Computed values

We ran PBEsol on zinc telluride in F-43m, cubic (remark: without LO-TO splitting) and found that its top zone-centre optical mode is 183 1/cm. Experimentally, it has a highest zone-centre phonon of 177 cm⁻¹ (zinc blende, single crystal, 300 K, off-resonance Raman).